{"formula": "V-Rh compound VRh3", "sg": "Pm-3m, no. 221", "case": "biaxially strained by -0.8% in the (001) plane", "xc": "PBEsol+SOC", "calculated band gap [eV]": 0.00}
{"formula": "silver manganese vanadium selenide (Ag3Mn3VSe8)", "sg": "R-3m, no. 166", "xc": "PBEsol", "bulk modulus [GPa]": 67}
{"formula": "W-Pd compound W3Pd2", "sg": "I4/mmm, no. 139", "case": "biaxially strained by +1% in the (110) plane", "xc": "r2SCAN", "lattice constant a [Å]": 2.689, "lattice constant c [Å]": 21.24, "density [g/cm³]": 16.54, "mean distance to the nearest neighbour [Å]": 2.689, "shortest distance from Pd to its first shell of neighbours [Å]": 2.689, "longest distance from Pd to its first shell of neighbours [Å]": 2.868}
{"formula": "MgO8Sb4", "sg": "P-1, no. 2", "xc": "r2SCAN", "calculated smallest direct gap [eV]": 2.259}
{"formula": "GAG (Gd3Al5O12)", "sg": "Ia-3d, no. 230", "xc": "PET-OMat-S (machine-learned potential)", "bulk modulus [GPa]": 166}
{"formula": "S2Sb4Se", "sg": "R-3m, no. 166", "xc": "LDA", "volume [Å³/atom]": 25.3}
{"formula": "Nb-V-Mo compound Nb4V2Mo3", "sg": "P-3m1, no. 164", "xc": "r2SCAN", "volume [Å³/atom]": 16.1}
{"formula": "D022 NbPd3", "xc": "RPA@r²SCAN", "formation energy [eV/atom]": -0.47}
{"formula": "Rh4Co2In2BC", "sg": "I4/mmm", "xc": "PBEsol+SOC", "net magnetic moment [μB/atom]": 0.10}
{"formula": "iridium magnesium silicide (Ir4Mg3Si)", "sg": "I4/mmm, no. 139", "xc": "HSE06", "elastic constant C33 [GPa]": 306.4, "elastic constant C44 [GPa]": 112.3, "Poisson's ratio (Hill average)": 0.258, "longitudinal speed of sound in a polycrystal [km/s]": 5.142, "transverse speed of sound in a polycrystal [km/s]": 2.936, "elastic Debye temperature [K]": 404.2}
{"formula": "P2S3", "sg": "P21/m", "xc": "PET-MAD-S 1.6+D3(BJ) (machine-learned potential)", "volume [Å³/atom]": 20.1}
{"formula": "cinnabar mercuric telluride", "case": "-1.2% strain applied along the [0001] axis", "xc": "HSE06", "lattice constant a [Å]": 4.744, "lattice constant c [Å]": 10.22, "density [g/cm³]": 8.208, "mean distance to the nearest neighbour [Å]": 2.699, "shortest distance from Hg to its first shell of neighbours [Å]": 2.699, "longest distance from Hg to its first shell of neighbours [Å]": 2.699, "expt.": "unstrained HgTe (F-43m): density = 8.17 g/cm³"}
{"formula": "UAu2Si2", "sg": "I4/mmm", "xc": "HISS", "calculated band gap [eV]": 0.00, "expt.": "band gap = 0 eV (a metal, no gap)"}
{"formula": "barium platinum oxide (BaPt4O8)", "sg": "R-3m, no. 166", "xc": "r2SCAN", "formation energy [eV/atom]": -0.83}
{"formula": "CdGe2MgO4", "sg": "Pmm2, no. 25", "xc": "sX-LDA", "onset of strong absorption (10 per μm) [eV]": 1.847, "reflectance at 589 nm [%]": 28.03, "refractive index at 589 nm": 2.907, "extinction coefficient at 589 nm": 0.945, "refractive index at 193 nm": 1.829, "extinction coefficient at 193 nm": 0.961}
{"formula": "CoCr6Nb2NiTi2", "sg": "P2/m, no. 10", "xc": "r2SCAN", "density of states within about 0.4 eV of the Fermi level [states/eV per atom]": 1.191}
{"formula": "La-Li-Ga compound LaLiGa", "sg": "P63/mmc, no. 194", "xc": "MVS", "density of states within about 0.2 eV of the Fermi level [states/eV per atom]": 0.782}
{"formula": "HfTiSnS6", "sg": "Cm", "xc": "TM", "calculated smallest direct gap [eV]": 0.863}
{"formula": "strontium tungsten fluoride (SrWF6)", "sg": "P312, no. 149", "xc": "vdW-DF-cx", "volume [Å³/atom]": 16.6}
{"formula": "CaHMgP", "sg": "R-3m, no. 166", "xc": "PBEsol", "volume [Å³/atom]": 18.1}
{"formula": "Zr-Ni compound ZrNi5", "sg": "C2/m, no. 12", "xc": "r2SCAN", "mean distance from the Zr site to its 12 nearest neighbours [Å]": 2.616}
{"formula": "AgCdS4Sb", "sg": "I-4, no. 82", "xc": "LDA", "remark": "doubtful: it relaxed to a cell whose proportions differ from the given one's by over 8%", "shear modulus (Hill average) [GPa]": 12.30, "Young's modulus (Hill average) [GPa]": 32.76, "elastic constant C11 [GPa]": 42.58, "elastic constant C12 [GPa]": 19.42, "elastic constant C13 [GPa]": 34.07, "elastic constant C33 [GPa]": 51.44}
{"formula": "RbTeO4F", "sg": "P-1", "xc": "PBEsol", "density [g/cm³]": 3.717, "mean distance to the nearest neighbour [Å]": 1.876, "lattice constant a [Å]": 5.875, "lattice constant b [Å]": 6.471, "lattice constant c [Å]": 7.330, "mean distance from the Te site to its 3 nearest neighbours [Å]": 1.857}
{"formula": "AgCuHgSnSe4", "sg": "Aem2", "xc": "LDA", "density of states within about 0.4 eV of the Fermi level [states/eV per atom]": 0.331, "energy relative to the I-4 order [meV/atom]": 52.34}